DFT results

formula	space group	case	functional	remark	result	lab value
ReB2-type RuB2	P63/mmc	-1% uniaxial strain along [0001]	r2SCAN-L	-	volume 8.9 Å³ per atom	unstrained RuB2 (Pmmn): volume = 8.97 Å³/atom (diffraction)
MoIr3	P63/mmc	-0.75% biaxial strain in the (0001) plane	PET-OMat-S (machine-learned potential)	without LO-TO splitting	highest-frequency Γ mode without LO–TO splitting 228 1/cm	-
TiNbPd2	P4/mmm, #123	-	MACE-MPA-0 (machine-learned potential)	-	volume 16.0 Å³ per atom	-
BaSr3Mg2Sb2As2	Cm, #8	-	r²SCAN	-	ΔE_f -1.19 eV atom⁻¹	-
Fr2AgBiBr2Cl4	I4/mmm, #139	-	r2SCAN+D4	-	calculated energy band gap 1.93 eV	-
Cu3Se2	R32, #155	-	MACE-MPA-0 (machine-learned potential)	-	frequency of the highest optical mode at Γ in the computed cell 184.7 1/cm	-
TiPdCuGa	F-43m, #216	-	HSE	-	volume 14.2 Å³ per atom	-
AlB2-type VB2	P6/mmm	-	OFR2	-	density of states within about 0.4 eV of the Fermi energy 0.389 states/eV per atom; directionally averaged bare plasma frequency 6.032 eV; ω_p (basal plane) 5.703 eV; Drude plasma energy ħω_p along the c axis 6.640 eV; bulk resistivity × MFP, directional mean 7.233 10⁻¹⁶ Ω m²; in-plane ρ_0 × λ (⊥ c) 7.869 10⁻¹⁶ Ω m²	-
Hf8In	I4/mmm	-	GGA-PBEsol	-	single-crystal elastic constant C33 142.8 GPa; single-crystal elastic constant C44 85.70 GPa; frequency of the highest optical mode at Γ in the computed cell 141.1 1/cm; Poisson's ratio (Voigt–Reuss–Hill average) 0.286; v_L (polycrystal) 3.689 km/s; shear sound speed (polycrystalline) 2.019 km/s	-
titanite-type CaGe2O5	C2/c	-1% biaxial strain in the (001) plane	GGA-PBEsol	-	volume 11.3 Å³ per atom	unstrained CaGe2O5 (P1): volume = 11.28 Å³/atom (diffraction)
MgY2HfO6	R-3, #148	on the lattice of MgLa2HfO6	HSE	-	calculated energy band gap 5.81 eV	-
MoAs2	C2/m, #12	+2.25% shear strain between [001] and [010]	GGA-PBEsol	-	density of states within about 0.2 eV of the Fermi energy 0.346 states/eV per atom; strain energy 1.986 meV atom⁻¹; τ 1.724 GPa	-
VZrCN	R3m, #160	-	PET-OMat-S (machine-learned potential)	-	Hill shear modulus 141.6 GPa; Young's modulus E in the Hill approximation 357.5 GPa; single-crystal elastic constant C11 437.9 GPa; single-crystal elastic constant C12 159.2 GPa; single-crystal elastic constant C13 158.3 GPa; single-crystal elastic constant C33 432.8 GPa	-
BaSn3Te4	Cmmm, #65	-	r²SCAN	doubtful	m_e* 0.13 m_0	-
MoB2	Pmmn, #59	-	r2SCAN+SOC	-	ΔE_f -0.35 eV atom⁻¹	MoB2 (hexagonal, P6/mmm): formation enthalpy = -96.2 kJ/mol (298 K)
RbPSe3	Immm, #71	-	optB88-vdW	-	ΔE_f -0.59 eV atom⁻¹	-
MoZn3	Pmm2, #25	on the lattice of MoPd3	r²SCAN	-	nearest-neighbor distance averaged over all atoms 2.688 Å; ⟨d_NN⟩ (Zn site, 12-fold coordination) 2.768 Å	-
thortveitite-type Ca2As2O7	-	-	evGW0@r2SCAN	-	calculated energy band gap 7.19 eV	-
PtCoSi	F-43m, #216	on the lattice of PtPdSi	HSEsol	-	magnetization M 0.44 Bohr magnetons per atom	-
CoMn	Pm-3m	-	HSE	doubtful	volume 14.1 Å³ per atom	-
wurtzite AlN	P63mc, #186	-2.25% biaxial strain in the (11-20) plane	r²SCAN	without LO-TO splitting	highest-frequency Γ mode without LO–TO splitting 766 1/cm	AlN (F-43m): highest zone-centre phonon = 646 cm⁻¹ (film, infrared spectroscopic ellipsometry)
Au2Sc2SeS3	Cm, #8	-	r²SCAN	-	minimum optical phonon frequency ω_min at the Γ point (imaginary modes negative) 47.83 1/cm	-
MgZnSe2	R3m	+3% biaxial strain in the (0001) plane	PET-OMat-S (machine-learned potential)	-	strain energy 12.87 meV atom⁻¹; direction-averaged in-plane stress σ_ip (positive for tension) 2.607 GPa	-
CdSnAsSb	R3m, #160	on the lattice of ZnSnAsSb	BEEF-vdW	-	density of states within about 0.2 eV of the Fermi energy 0.075 states/eV per atom	-
YNiB2	Amm2, #38	-	PET-OMat-S (machine-learned potential)	-	minimum optical phonon frequency ω_min at the Γ point (imaginary modes negative) 127.5 1/cm	-
TiVGe	I4/mmm, #139	-0.5% uniaxial strain along [100]	HSEsol	-	calculated energy band gap 0.00 eV	-
Mn2FeOsSi8	I4/mmm	-	r²SCAN	doubtful: the cell and its end members may not have kept one structure	mixing energy relative to MnFeSi4 and MnOsSi4 in the P4/mmm structure 11.71 meV atom⁻¹	-
ZrAl2Mn3	P4/mmm, #123	-	HSE	-	density of states within about 0.2 eV of the Fermi energy 0.367 states/eV per atom; electron spin polarization in an energy window around E_F -29.18 %; Hill shear modulus 50.96 GPa; Young's modulus E in the Hill approximation 126.7 GPa; single-crystal elastic constant C11 127.9 GPa; single-crystal elastic constant C12 51.20 GPa	-
Sc2Pd2PBiO2	P4mm	-	PBEsol+DMFT	-	calculated energy band gap 0.00 eV	-
Y2InO	R-3m, #166	-	SevenNet-l3i5 (machine-learned potential)	without LO-TO splitting	highest-frequency Γ mode without LO–TO splitting 243 1/cm	-
MgGeS2	R-3m, #166	-	revPBE0	-	calculated energy band gap 2.22 eV	-
SnSi5	I-4m2, #119	-	WC	-	single-crystal elastic constant C33 131.7 GPa; single-crystal elastic constant C44 60.71 GPa; Poisson's ratio (Voigt–Reuss–Hill average) 0.239; empirically predicted hardness H_V 7.628 GPa; v_L (polycrystal) 6.786 km/s; shear sound speed (polycrystalline) 3.974 km/s	-